Compound, Space group, System, experiment, Method, Remark, Result
TlSe-type In0.5Ga0.5Te, -, -2% (110) biaxial strain, -, HISS, -, cell volume per atom 30 Å³ per atom
Zr4Hf3TiGe4, I-42m, -, -, DFT-r2SCAN, -, cell volume per atom 19 Å³ per atom
rhombohedral Mg2SbN, R-3m, -, -, DFT (LDA), -, DOS within ~0.2 eV of EF 0.131 states/eV per atom; Voigt–Reuss–Hill shear modulus 39.71 GPa; E_VRH 102.6 GPa; second-order elastic constant C11 206.5 GPa; second-order elastic constant C12 69.35 GPa; second-order elastic constant C13 14.91 GPa
monoclinic ordered Hg0.75Zn0.25Te, Pm, -, -, Stillinger-Weber (force field), -, Debye temperature (elastic) 151.6 K
Bi2Se2IBr, Pm, +1.6% uniaxial strain along [001], -, MACE-MPA-0+D3(BJ) (machine-learned potential), -, min. optical phonon freq. at Γ (imag. as negative) 37.67 cm-1
AsSeCl, P3m1, -, -, HSE06+D3, -, lattice parameter along the a axis 3.695 Å; unit-cell edge length c 6.163 Å; calculated density 4.315 g cm⁻³; average distance from each atom to its closest neighbor 2.612 Å; minimum distance from Se to its nearest neighbors 2.571 Å; longest Se bond length in the first coordination shell 2.571 Å
In2Al4AsSb5, P3m1, -, -, PET-OMat-S (machine-learned potential), -, cell volume per atom 31 Å³ per atom
Ta2WSnSe8, P3m1, -, -, vdW-DF3-opt2, -, formation energy per atom -0.5 eV/atom
monoclinic Y3Sc2InN6, C2/m, +1.2% uniaxial strain parallel to [010], -, DFT-r2SCAN, -, E_strain 1.604 meV atom⁻¹; uniaxial normal stress (compression negative) 3.158 GPa
tetragonal TaNb2Mo3, P4/mmm, lattice fixed to that of TaW2Mo3, -, DFT-r2SCAN, -, average distance from each atom to its closest neighbor 2.751 Å; mean bond length between the Nb site and its 8 nearest neighbours 2.751 Å
hexagonal Ca2Al3Ge, P-6m2, -, -, optB86b-vdW, -, DOS within ~0.2 eV of EF 0.480 states/eV per atom
orthorhombic InAl4SbAs4, Imm2, at a pressure of 6 GPa, -, r2SCAN+D4, without LO-TO splitting, highest phonon wavenumber at q = 0 (without LO–TO splitting) 398 cm-1
rhombohedral Au2Ag3, R-3m, lattice fixed to that of Ni2Ag3, -, HSE12s, -, calculated E_gap 0.0 eV
Be3Mn3Se4Te2, P3m1, -, -, DFT-r2SCAN, not the ground state, calculated density 4.584 g cm⁻³; average distance from each atom to its closest neighbor 2.407 Å; lattice parameter along the a axis 3.950 Å; unit-cell edge length c 20.46 Å; mean bond length between the Be site and its 4 nearest neighbours 2.372 Å
rhombohedral Ca2Rh3Mg, R-3m, -, -, DFT-HSE06, -, second-order elastic constant C33 161.5 GPa; second-order elastic constant C44 25.20 GPa; polycrystalline Poisson's ratio ν (Hill average) 0.333; polycrystalline P-wave velocity 4.834 km/s; aggregate shear-wave velocity VS 2.421 km/s; Debye temperature (elastic) 305.8 K
A15 Nb3Ge, -, -1.5% uniaxial strain parallel to [001], unstrained Nb3Ge (Pm-3n): volume = 17.25 Å³/atom (diffraction), OFR2, -, cell volume per atom 17 Å³ per atom
hexagonal SrInSn, P63mc, -, -, PET-OMat-S (machine-learned potential), -, min. optical phonon freq. at Γ (imag. as negative) 63.47 cm-1
CaAuLiGe2, I-4m2, -, -, r2SCAN+rVV10, -, DOS within ~0.2 eV of EF 0.294 states/eV per atom
hexagonal NbO, P-6m2, -, NbO (Pm-3m): formation enthalpy = -406 kJ/mol (298 K), DFT-r2SCAN, -, formation energy per atom -1.7 eV/atom
tetragonal Cu8Al, I4/mmm, -, -, DFT-r2SCAN, -, cell volume per atom 12 Å³ per atom
B4 MgSe, -, -1.5% (10-10) biaxial strain, "unstrained MgSe (zinc blende, F-43m): band gap = 4.05 eV (300 K)", DFT-HSE06, -, calculated E_gap 3.6 eV
rhombohedral CsRb2BiF6, R3, +0.5% (0001) biaxial strain, -, DFT-PBEsol, without LO-TO splitting, highest phonon wavenumber at q = 0 (without LO–TO splitting) 415 cm-1
VNb, Cmmm, on the lattice of TaNb, -, DFT (LDA), -, DOS within ~0.2 eV of EF 1.947 states/eV per atom; mean carrier speed at the Fermi energy 3.575 10⁵ m/s
rhombohedral ordered PbSe0.5Te0.5, R3m, -, -, PET-MAD-S 1.6 (machine-learned potential), without LO-TO splitting, highest phonon wavenumber at q = 0 (without LO–TO splitting) 170 cm-1